{"compound": "CuMn2S4", "space_group": "Fd-3m", "method": "GGA-PBEsol", "E_f [eV per atom]": -0.64}
{"compound": "InZnAsTe(11-20) surface", "space_group": "R3m", "system": "4.3 Å thick film", "method": "HSE", "electron affinity χ [eV]": 3.26}
{"compound": "Ru5Ta", "space_group": "P-62m", "method": "GGA-PBEsol", "E_f [eV per atom]": -0.09}
{"compound": "CrAuTe2(11-20) surface", "space_group": "R-3m", "system": "5.9 Å thick film", "method": "r²SCAN", "work function Φ [eV]": 5.11}
{"compound": "RhCaAsF", "space_group": "P4/nmm", "system": "neutral F vacancy defect (VF), 32-site supercell", "method": "r²SCAN", "average outward displacement of the defect's nearest neighbors [Å]": 0.083, "max. displacement of host atoms [Å]": 0.083}
{"compound": "Pt4Ag", "system": "(101) film, about 10 Å thick ({531} on the underlying cubic axes), with Pd for the outermost Pt", "method": "DFT-LDA", "work function Φ [eV]": 5.16}
{"compound": "VAgF6", "space_group": "R-3", "system": "neutral Ag vacancy defect (Va(Ag)), 32-site supercell, all Δμ = 0 relative to the elemental phases", "method": "r²SCAN", "ΔE_f [eV]": 2.12}
{"compound": "rock-salt magnesium oxide", "system": "Hf substituting for Mg (HfMg), sublattice concentration 1/27", "method": "SevenNet-0 (machine-learned potential)", "ΔE_sub [eV]": 3.35}
{"compound": "nickel orthovanadate (Ni3V2O8)", "space_group": "Cmce", "system": "Fe substituting for Ni (Fe(Ni)) (site 2 of 2), sublattice concentration 1/6", "method": "HSE", "remark": "doubtful", "calculated maximum gap around the Fermi energy [eV]": 1.970, "experimental value": "undoped Ni3V2O8 (Kagome staircase, commensurate antiferromagnetic state, Cmce): band gap 2.35 eV (single crystal, 1.6 K, optical absorption)"}
{"compound": "SrCoGe2", "space_group": "R-3m", "system": "(11-20) surface, 4.0 Å film", "method": "HSE", "remark": "doubtful: it includes the strain energy of another functional's geometry", "surface energy γ [J/m²]": 0.76}
{"compound": "NbAu2", "space_group": "Cmcm", "system": "(001) surface, 7.2 Å film", "method": "r²SCAN+SOC", "work function Φ [eV]": 4.93}
{"compound": "zinc selenide (ZnSe)", "space_group": "Pmmn", "system": "(010) surface plane, 18.4 Å thick film", "method": "WC", "remark": "doubtful: it includes the strain energy of another functional's geometry", "surface energy γ [J/m²]": 0.28, "experimental value": "ZnSe (F-43m): surface energy 0.6 J/m² ((110) face, fracture energy, fracture experiments)"}
{"compound": "Co12HfTiSi8", "space_group": "P-6m2", "method": "PET-OMat-S (machine-learned potential)", "B_0 [GPa]": 207}
{"compound": "PbGe4", "space_group": "Imm2", "method": "r²SCAN", "E_f [eV per atom]": 0.13}
{"compound": "B1 scandium monosulfide", "method": "HSE", "DOS near E_F (about ±0.4 eV) [states/eV per atom]": 0.435}
{"compound": "MnTa2S6", "space_group": "C2/m", "system": "sheet, 2 layers", "method": "rVV10", "work function Φ [eV]": 5.57}